DFT results

| Compound | System | Theory | Result | experimental value |
|---|---|---|---|---|
| rock-salt caesium fluoride | - | r²SCAN | conduction-band effective mass 0.42 m_e | - |
| half-Heusler ScNiSb | +1% biaxial strain in (111), no Poisson relaxation | GGA-PBEsol | calculated E$_{g}$ 0.2 eV | unstrained ScNiSb (F-43m): band gap 0.38 eV (Arrhenius fit of resistivity) |